SbBrO2F6 (P2/c): calculated and measured properties

Volume
- calculated, r2SCAN+D4: 14.93 Å³/atom
- calculated, r2SCAN+rVV10: 14.53 Å³/atom
- measured: 15.33 Å³/atom (100 K, diffraction)